First-principles data

| Crystal | Symmetry | System | experimental value | Method | Volume per atom [Å^3/atom] |
|---|---|---|---|---|---|
| Y(OH)3·H2O | Pc | - | - | r2SCAN+rVV10 | 7.8 |
| Y3MgB5 | R-3m | - | - | r2SCAN | 14.5 |
| Co2FeS4 | Fd-3m | - | - | r2SCAN | 15.4 |
| Rb2CuCoCl6 | P4/mmm | - | - | r2SCAN+U+rVV10 | 23.0 |
| BiNbO3Se | P21/m | - | - | PBE | 20.1 |
| LiPd4Cd3 | P4/mmm | ISPIN = 1 | - | r2SCAN | 16.0 |
| Hf2AlGe2 | P4/mbm | - | - | PBE | 18.2 |
| Na2SrNiF6 | P21/c | - | - | r2SCAN | 13.6 |
| NbCoSi | Pnma | - | - | PBEsol | 13.0 |
| Li2MgSiO4 (lithium magnesium orthosilicate) | Pc | - | Li2MgSiO4 (P21/c): volume 10.51 Å³/atom (diffraction) | PBE | 10.6 |
| Pb3HgBr6 | P21/m | - | - | r2SCAN+rVV10 | 31.2 |
| Cs3EuAlTe4 | P1 | - | - | PBE | 51.5 |
| YOsGe | P4/nmm | - | - | r2SCAN | 20.0 |
| AlTaO4 (aluminum orthotantalate) | C2 | - | AlTaO4 (C2/m): volume 11.73 Å³/atom (diffraction) | PBE | 11.7 |
| Mg4MnO5 | R-3m | - | - | r2SCAN+U | 9.6 |
| KFeO2 | R3 | - | KFeO2 (Pbca): volume 15.55 Å³/atom (diffraction) | r2SCAN+U | 18.2 |
| Cs2MgI2Cl4 | P4/mmm | - | - | r2SCAN | 39.4 |
| Rb4Sr(O2)3 | P-6 | - | - | r2SCAN | 21.3 |
| Li2TaSbO6 | Pnn2 | - | - | r2SCAN | 11.1 |
| Na4Ni3Ir5B8 | P2 | - | - | r2SCAN | 13.4 |
| Cs3LiPb4 | Cmcm | - | - | PBE | 44.5 |
| RbScTiO4 | R-3 | - | - | r2SCAN+rVV10 | 17.2 |
| NaAlS2 | P43212 | - | - | r2SCAN | 22.2 |
| Pb2ScOsO6 | C2/m | - | - | r2SCAN | 13.0 |